crystal  space group  theory  result  expt.
rocksalt ScN  Fm-3m, no. 225  GGA-PBEsol  formation energy -2.1 eV/atom  formation enthalpy = -285 kJ/mol (298 K)
w-InN  -  GFN1-xTB (tight binding)  elastic modulus C44 22.85 GPa; Poisson's ratio ν_H in the Hill approximation 0.335; H_V (empirical estimate) 4.313 GPa; longitudinal sound speed in the polycrystalline material 4.326 km/s; v_t (polycrystal) 2.157 km/s; Debye temperature from elastic constants 277.9 K  Vickers hardness = 11.2 GPa, Debye temperature = 660 K (wurtzite, calorimetric, calorimetry); InN (P63mc): C44 = 55 GPa (film, grazing-incidence inelastic x-ray scattering)